Computed values

GGA-PBEsol run on Nb2RhAl3 in P63/mmc, (10-10) surface, 9.0 Å film finished: average DOS within approximately ±0.2 eV of the Fermi level = 0.537 states/eV per atom
vdW-DF-cx run on AgNCO in P21/m, neutral carbon vacancy (V_C), 32-atom cell finished: calculated largest gap near EF = 1.191 eV, calculated occupied-unoccupied gap = 0.342 eV
GGA-PBEsol run on Zn2Cu2MgSr in P-3m1 finished: lowest ω_opt(Γ) (< 0 if imaginary) = 88.47 cm^-1
PBEsol+SOC run on Pd2CeSi2 in I4/mmm finished: average DOS within approximately ±0.2 eV of the Fermi level = 1.329 states/eV per atom, largest atomic spin magnetic moment = 0.182 Bohr magnetons, maximum absolute local orbital moment = 0.150 Bohr magnetons [measured: ordered moment 0.62 μB (ThCr2Si2-type tetragonal, for Ce, neutron diffraction)]
r2SCAN meta-GGA run on Zr6B2CS3(100) surface in C2/m, 7.5 Å film finished: workfunction = 3.59 eV
r2SCAN+rVV10 run on Ni3C(11-20) surface in P6322, 9.0 Å film (remark: doubtful: it includes the strain energy of another functional's geometry) finished: surface energy γ = 2.81 J m-2
HISS run on TaTi(010) surface in Cmmm, 8.0 Å film (remark: doubtful: it includes the strain energy of another functional's geometry) finished: surface energy γ = 1.63 J m-2
r2SCAN meta-GGA run on Zr2BTe(11-20) surface in P63/mmc, 3.6 Å film finished: workfunction = 4.38 eV
PET-OMat-S (machine-learned potential) run on In4AuNi in P4/mmm finished: elastic modulus C44 = 28.67 GPa, Poisson's ratio (Voigt–Reuss–Hill average) = 0.305, polycrystalline longitudinal sound velocity = 3.286 km/s, transverse elastic wave velocity in the polycrystal = 1.740 km/s, θD^el = 205.6 K
GW (G₀W₀@r2SCAN) run on Y2VPO8 in I-4m2 finished: calculated largest gap near EF = 5.866 eV, calculated occupied-unoccupied gap = 5.866 eV
HSE06 hybrid DFT run on Fe2CeP2(100) surface in I4/mmm, 5.7 Å film (remark: doubtful: it includes the strain energy of another functional's geometry) finished: surface energy γ = 2.41 J m-2
PET-OMat-S (machine-learned potential) run on Sc3MnS4 in Pm-3m finished: formation energy from the elements = -1.54 eV/atom
HSE06 hybrid DFT run on CdAg2GeS4 in Pmn21 finished: atomic volume = 23.2 Å3/atom
r2SCAN meta-GGA run on CaAgGa4 in C2/m, (110) surface, 15.3 Å film finished: surface energy γ = 0.76 J m-2
vdW-DF-cx run on Al6C3N2 in R-3m, Ir substituting for Al (next to 1 N), 1 in 24 (remark: doubtful: the moment doesn't fit the electron count, so bands are partly filled on this k-mesh) finished: total magnetic moment per cell = 0.639 Bohr magnetons, largest atomic spin magnetic moment = 0.243 Bohr magnetons
HSE06 hybrid DFT run on Ta2Zn3O8 in C2/c, substitutional germanium on the zinc site (Ge_Zn) (site 1 of 2), 1 in 6 finished: substitution energy E_sub = 2.22 eV
vdW-DF-C09 run on CaIn2Bi in P4/mmm, neutral In vacancy, 32-atom cell, from the pure elements (remark: doubtful: it includes the strain energy of another functional's geometry) finished: E_f = 0.73 eV
HSE06 hybrid DFT run on AlRh2Ta in I4/mmm finished: average DOS within approximately ±0.2 eV of the Fermi level = 0.149 states/eV per atom
PBEsol+DMFT run on Mn2CoNi in I-4m2, (100) surface, 3.5 Å film finished: largest long-lived d-shell local moment in the paramagnetic state = 3.913 Bohr magnetons, largest instantaneous d-shell magnetic moment = 3.995 Bohr magnetons
PBEsol+DMFT run on CrTi4CN4 in R-3m finished: largest long-lived d-shell local moment in the paramagnetic state = 1.957 Bohr magnetons, largest instantaneous d-shell magnetic moment = 2.469 Bohr magnetons
r2SCAN+rVV10 run on NiIr4Y5(110) surface in P4/mmm, 9.4 Å film finished: average DOS within approximately ±0.2 eV of the Fermi level = 0.560 states/eV per atom
r2SCAN meta-GGA run on Pt2LaSrP2(11-20) surface in P-3m1, 6.2 Å film finished: workfunction = 3.63 eV
HSEsol run on ZnSe(100) surface in P42/mnm, 10.3 Å film finished: calculated electronic band gap = 2.82 eV [measured: bulk ZnSe (F-43m): band gap 2.8 eV (bulk)]
DFT-LDA run on Cu2Ba3Rb2Sb2S10 in P-1, substitutional arsenic on the sulfur site (As_S) (next to 1 Sb), 1 in 20 (remark: doubtful: it includes the strain energy of another functional's geometry) finished: substitution energy E_sub = 2.85 eV